Calculated properties

## GeTiCSn (R3m)
GGA-PBEsol results
remark: doubtful: it includes the strain energy of another functional's geometry
formation energy: 0.3 eV per atom

## Sr₂SnNbO₆ (P4/mmm, no. 123)
r2SCAN meta-GGA results
formation energy: -2.7 eV per atom

## Heusler TmCu₂In
PET-OMat-S (machine-learned potential) results
formation energy: -0.3 eV per atom

## AlSb (Immm, no. 71)
WC results
formation energy: 0.0 eV per atom
experiment: AlSb (F-43m): formation enthalpy -50.2 kJ/mol, or -0.26 eV/atom

## Fe₂PtNi (Cmmm, no. 65)
GGA-PBEsol results
remark: doubtful: it includes the strain energy of another functional's geometry
formation energy: -0.1 eV per atom

## Fe₄Zr₂Ge₅ (Ibam, no. 72)
GGA-PBE results
formation energy: -0.3 eV per atom

## MgZnSn₂O₆ (R3, no. 146)
vdW-DF-C09 results
remark: doubtful: it includes the strain energy of another functional's geometry
formation energy: -2.0 eV per atom

## TiWAl₂ (Cmmm, no. 65)
DFT-LDA results
formation energy: -0.2 eV per atom

## TiWO₅ (Amm2, no. 38)
GGA-PBEsol results
formation energy: -2.5 eV per atom

## NiGe (P2₁3, no. 198)
DFT-LDA results
formation energy: -0.1 eV per atom

## Ti₃Nb₃Al₂C₄ (P3m1, no. 156)
r2SCAN meta-GGA results
formation energy: -0.8 eV per atom

## CaCdZnS₃ (P3m1, no. 156)
DFT-LDA results
remark: doubtful: it includes the strain energy of another functional's geometry
formation energy: -1.1 eV per atom

## InGaN2 (R-3m)
PET-OMAD-S+D3(BJ) (machine-learned potential) results
formation energy: -0.1 eV per atom

## In₅AlAs₆ (P4̄m2, no. 115)
r2SCAN meta-GGA results
remark: doubtful: it includes the strain energy of another functional's geometry
formation energy: -0.4 eV per atom

## Sc₂Ni₂SnTe (R3m, no. 160)
PET-OMat-S (machine-learned potential) results
formation energy: -0.8 eV per atom

## YTaO₄ (Cmmm, no. 65)
SevenNet-0 (machine-learned potential) results
formation energy: -3.2 eV per atom
experiment: YTaO4 (M' monoclinic, P2/c): formation enthalpy -2067 kJ/mol (powder, 298 K, oxide melt solution calorimetry with literature oxide enthalpies)